Si<sub>4</sub>GeSn<sub>3</sub> (P2), +1.5% shear, axes [001] and [010] by DFT-PBE => density of states within about 0.2 eV of the Fermi level 0.032 states/eV per atom
CrNbCSi (R3m), biaxially strained by -2.4% in the (0001) plane, cell otherwise fixed by DFT-r2SCAN => density of states within about 0.2 eV of the Fermi level 0.444 states/eV per atom, mean Fermi velocity 4.337 10⁵ m/s, spin polarisation near the Fermi level -0.83 %, largest spin moment on one atom 1.975 μB
WRuP<sub>2</sub>Br<sub>2</sub> (P-6m2) by rev-vdW-DF2 => density of states within about 0.2 eV of the Fermi level 1.205 states/eV per atom
Ba<sub>2</sub>RuTaO<sub>6</sub> (Fm-3m) by DFT (LDA) => density of states within about 0.2 eV of the Fermi level 0.404 states/eV per atom, spin polarisation near the Fermi level -49.36 %, largest spin moment on one atom 0.613 μB
TiHf<sub>2</sub>C<sub>2</sub>N (I4mm), -1.5% [110] uniaxial strain by DFT-PBEsol => density of states within about 0.2 eV of the Fermi level 0.229 states/eV per atom, energy relative to the unstrained cell 4.724 meV/atom, uniaxial stress, positive in tension -9.004 GPa
Pd by DFT-PBEsol => density of states within about 0.2 eV of the Fermi level 2.125 states/eV per atom, mean Fermi velocity 2.967 10⁵ m/s, shear modulus (Hill average) 54.76 GPa, Young's modulus (Hill average) 151.0 GPa, elastic constant C11 250.1 GPa, elastic constant C12 186.6 GPa; vs experimental value: shear modulus = 43 GPa (polycrystal, coarse-grained, fully dense), Young's modulus = 121 GPa, C11 = 227.1 GPa (single crystal, 300 K), C12 = 176 GPa (fcc, 298 K)
PdNiGe2 (P21/m), on the lattice of PdNiSi2 by DFT-PBEsol => density of states within about 0.2 eV of the Fermi level 0.296 states/eV per atom
Ti<sub>2</sub>CN (R-3m), +2.4% [1-100] uniaxial strain by DFT-PBEsol => density of states within about 0.2 eV of the Fermi level 0.340 states/eV per atom, mean Fermi velocity 5.857 10⁵ m/s
Pt3Fe5 (P4mm), at 12 GPa by DFT (LDA) => density of states within about 0.2 eV of the Fermi level 1.204 states/eV per atom, spin polarisation near the Fermi level -4.89 %, largest spin moment on one atom 2.628 μB
Zn<sub>2</sub>PbP<sub>2</sub> (P-4m2) by vdW-DF-cx => density of states within about 0.2 eV of the Fermi level 0.447 states/eV per atom
Au<sub>3</sub>Ni<sub>3</sub>Sn<sub>2</sub> (P-6m2) by DFT-PBE => density of states within about 0.2 eV of the Fermi level 0.691 states/eV per atom
Ni<sub>2</sub>In<sub>3</sub> (P-3m1), (11-20) in-plane biaxial strain of +0.5% by DFT (LDA) => density of states within about 0.2 eV of the Fermi level 0.321 states/eV per atom, mean in-plane stress, positive in tension 1.003 GPa